DFT results

| crystal | space group | case | functional | remark | result | experimental value |
|---|---|---|---|---|---|---|
| chalcopyrite CuGaSe2 | I-42d | at 0.5 GPa | r²SCAN | - | calculated direct gap E_g,dir 0.591 eV | CuGaSe2 (chalcopyrite, I-42d) at ambient pressure: band gap = 1.7 eV |
| BSiPN4 | R3 | - | DD-RSH-CAM | - | calculated direct gap E_g,dir 7.511 eV | - |
| BaMgAsBr | P4/nmm | +2% biaxial strain in the (110) plane | r²SCAN | - | calculated direct gap E_g,dir 1.804 eV | - |
| CsBaIrH6 | F-43m | - | rev-vdW-DF2 | - | calculated direct gap E_g,dir 2.832 eV | - |
| Li2TlAsBr6 | R-3 | - | evGW0@PBEsol | - | calculated direct gap E_g,dir 3.957 eV | - |
| LiGaH | R-3m | - | HSE | - | calculated direct gap E_g,dir 1.084 eV | - |
| chalcopyrite AgAlS2 | I-42d | P = 1 GPa | r²SCAN | - | calculated direct gap E_g,dir 2.567 eV | AgAlS2 (chalcopyrite, I-42d) at ambient pressure: band gap = 3.13 eV |
| RbIn2TlSe4 | P-6m2 | +2% biaxial strain in the (10-10) plane | HSE | - | calculated direct gap E_g,dir 1.711 eV | - |
| InN | - | +3% [1-100]/[0001] shear strain | HSE | - | calculated direct gap E_g,dir 0.640 eV | unstrained InN (P63mc): band gap = 0.7 eV (approximate) |
| ordered Hf0.2Ti0.8S2 | C2/m | under biaxial strain of -1.6% in the (001) plane | GW (G0W0 from r2SCAN) | doubtful | calculated direct gap E_g,dir 0.901 eV | - |
| K2LuGaO4 | P2/m | on the lattice of K2LuInO4 | WC | - | calculated direct gap E_g,dir 1.938 eV | - |
| BaSrAg2P2 | P-3m1 | - | CAM-B3LYP | - | calculated direct gap E_g,dir 3.432 eV | - |
| TiSiC2 | R3m | P = 4.5 GPa | WC | - | calculated direct gap E_g,dir 1.356 eV | - |
| SrMg2TeO6 | R-3 | P = 10 GPa | r2SCAN+D4 | - | calculated direct gap E_g,dir 4.916 eV | - |
| GeCu2O4 | C2/c | - | B1WC | - | calculated direct gap E_g,dir 3.107 eV; max. atomic spin moment m_s 0.688 Bohr magnetons | GeCu2O4 (I41/amd): ordered moment = 0.89 μB (for Cu, roughly, at 2 K, by neutron diffraction, on a powder) |
| TlLiZn3O4 | Cm | - | HSE | - | calculated direct gap E_g,dir 2.976 eV | - |
| Cs2LiAlCl6 | Fm-3m | - | PBE0-1/3 | - | calculated direct gap E_g,dir 6.801 eV | - |
| Ba2Cd2O2SeTe | P3m1 | - | HSE | - | calculated direct gap E_g,dir 1.726 eV | - |
| NaAg4Cl5 | I4/mmm | +1.5% uniaxial strain along [001], other dimensions held | HSE | - | calculated direct gap E_g,dir 3.921 eV; energy relative to the unstrained structure 0.771 meV per atom; longitudinal stress in uniaxial tension (+) or compression (−) 0.725 GPa | - |
| Mg2Cd2STe3 | Cm | under biaxial strain of -3.6% in the (001) plane | HSE | - | calculated direct gap E_g,dir 1.962 eV | - |
| KTaAs2 | I-42d | under biaxial strain of +0.8% in the (001) plane | DD-r2SCANH | - | calculated direct gap E_g,dir 1.224 eV | - |
| Sn2TiS3Se3 | P3m1 | - | HSE06+D3(BJ) | - | calculated direct gap E_g,dir 1.203 eV | - |
| Sc2In2AlN5 | R3m | P = 4 GPa | r²SCAN | - | calculated direct gap E_g,dir 2.820 eV | - |
| AgBGeO4 | I-4 | - | r2SCAN0 | - | calculated direct gap E_g,dir 5.181 eV | - |
| ordered Ge0.625Si0.375 | Amm2 | - | CAM-B3LYP | - | calculated direct gap E_g,dir 3.472 eV | - |
| InGa2P2As | Imm2 | - | PBE0+SOC | - | calculated direct gap E_g,dir 2.086 eV | - |
| pyrite-type GeN2 | Pa-3 | +0.5% biaxial strain in the (001) plane | RS-DDH | - | calculated direct gap E_g,dir 4.213 eV | - |
| SnGe5Si2 | Pmm2 | - | HISS | - | calculated direct gap E_g,dir 1.167 eV | - |
| rutile (TiO2) | - | - | LDA | - | calculated direct gap E_g,dir 1.809 eV | smallest direct gap = 3.2 eV (rutile) |
| GeBiTe3 | R-3 | - | HSE06+D3(BJ) | - | calculated direct gap E_g,dir 0.645 eV | - |
| ZnN6 | P2_1/c | uniaxial strain ∥ [010]: +0.75% | r2SCAN+D3(BJ) | - | calculated direct gap E_g,dir 4.267 eV | - |
| CsLaTe2 | P63/mmc | - | LDA | - | calculated direct gap E_g,dir 1.782 eV | - |